NiPd3Ga4 [R3] by r2SCAN meta-GGA → elastic constant (C11) 233 GPa, elastic constant (C12) 118 GPa, elastic constant (C13) 108 GPa, elastic constant (C33) 229 GPa, elastic constant (C44) 55.8 GPa, elastic constant (C14) 5.4 GPa
LaPt9In2 [R-3m] by r2SCAN meta-GGA → reflectance (450 nm) 59 %, reflectance (550 nm) 63 %, reflectance (633 nm) 67 %, reflectance (650 nm) 68 %
Ba2SnS3F2 [Pnma] by r2SCAN meta-GGA → shear modulus 23.2 GPa, Young's modulus 59.1 GPa, Poisson ratio 0.27, density 4.56 g/cm³, hydrostatic bulk modulus 42.7 GPa, universal anisotropy index 0.20
Ir2CuAl8 [Immm] by r2SCAN meta-GGA → wavelength (dip in reflectance) 740 nm, reflectance (dip in reflectance) 53 %
Ag2GeS3 [Imm2] by HSE06 hybrid DFT → theoretical band gap 0.80 eV [lab value: Ag2GeS3 (Cmc21): band gap = 1.98 eV (optical absorption edge)]
Ca4As3 [I-43d] by r2SCAN+rVV10 → elastic constant (C11) 101 GPa, elastic constant (C12) 25.3 GPa, elastic constant (C44) 21.3 GPa
MgPd5Au2 [Pbam] by r2SCAN meta-GGA → interband ε2 (3 eV) 11, interband ε2 (5 eV) 4.9
Sr3Pd5Al6 [Pmmn] by r2SCAN meta-GGA → mean Bader basin volume (Sr) 18.9 Å³, mean Bader basin volume (Pd) 32.2 Å³, mean Bader basin volume (Al) 12.3 Å³